Q: What does PBE+D3 give for monoclinic SnSSe (P2₁/m)?
A: The theoretical widest gap near the Fermi level is 0.628 eV and the theoretical gap between filled and empty levels is 0.628 eV.
Experiment gives SnSSe (alloy, P-3m1) a band gap of 1.59 eV (nanostructure, diffuse reflectance).

Task: estimate the LDA result for the rhombohedral ordered Ga₀.₈Al₀.₂P (11-20) surface (R3m) (d_slab = 7.6 Å).
Answer: ionization potential 5.6 eV

Task: estimate the r²SCAN result for the trigonal HfZrVN₃ (11-20) surface (P3m1) (d_slab = 6.3 Å) (remark: doubtful).
Answer: density of states within about 0.2 eV of the Fermi level 0.530 states/eV per atom

Task: estimate the PBE result for the (001) surface of TiB (Pnma) (9.1 Å film).
Answer: work function 3.7 eV